Computed values

We ran PBEsol on RuSTe (space group Cm) (+1% biaxial strain in the (001) plane) and found that its cell volume per atom is 20 Å3/atom.

When orthorhombic GeBi₂SeTe₃ (space group Imm2) is calculated with PBE, the cell volume per atom is 35 Å3/atom.

When cubic BiGa (space group Pm-3m) is calculated with PBEsol, the cell volume per atom is 24 Å3/atom.

We ran PET-MAD-S 1.6+D3(BJ) (machine-learned potential) on orthorhombic Ba₃B₂N₄ (space group P2₁2₁2₁) (ε_biax = +0.8% in the (001) plane) and found that its cell volume per atom is 19 Å3/atom. Experiment gives unstrained Ba3B2N4 (P212121) a volume of 19.25 Å³/atom (diffraction).

We ran PBEsol on ZnSiN2 (space group R3m) and found that its cell volume per atom is 10 Å3/atom.

We ran r²SCAN on orthorhombic Al₄P₂AsSb (space group Pmm2) (+2% strain applied along the [010] axis) and found that its cell volume per atom is 23 Å3/atom.

We ran LDA on NaMoS3 (space group Pm-3m) and found that its cell volume per atom is 20 Å3/atom.

When ZnO (space group F-43m) is calculated with AM05, the cell volume per atom is 12 Å3/atom. As measured, ZnO (P63mc) has a volume of 11.80 Å³/atom (diffraction).

We ran PBEsol on orthorhombic NiInBr₃ (space group Pnma) and found that its cell volume per atom is 25 Å3/atom.

We ran PBEsol on hexagonal BiMg₂ (space group P6/mmm) and found that its cell volume per atom is 26 Å3/atom.

When orthorhombic SiO₂ (space group Pnma) (at 8 GPa) is calculated with PBE+D3(BJ), the cell volume per atom is 10 Å3/atom. As measured, SiO2 (P3221) at ambient pressure has a volume of 12.54 Å³/atom (diffraction).

We ran PBEsol on B20 NiSi (space group P213) and found that its cell volume per atom is 11 Å3/atom. In experiments on NiSi (Pnma), the volume is 12.15 Å³/atom (diffraction).

We ran PBE on trigonal ZrW₂C₃ (space group P-3m1) and found that its cell volume per atom is 11 Å3/atom.

When cubic CuZr₂Se₄ (space group Fd-3m) is calculated with GFN1-xTB (tight binding), the cell volume per atom is 23 Å3/atom.

When cubic SbNa3 (space group Fm-3m) is calculated with PBE, the cell volume per atom is 27 Å3/atom. Experimentally, SbNa3 (P63/mmc) has a volume of 29.48 Å³/atom (diffraction).

We ran PET-OMat-S (machine-learned potential) on cubic CdO (space group Fm-3m) (at 6 GPa) and found that its cell volume per atom is 13 Å3/atom. Measurements on CdO (Fm-3m) at ambient pressure find a volume of 12.94 Å³/atom (diffraction).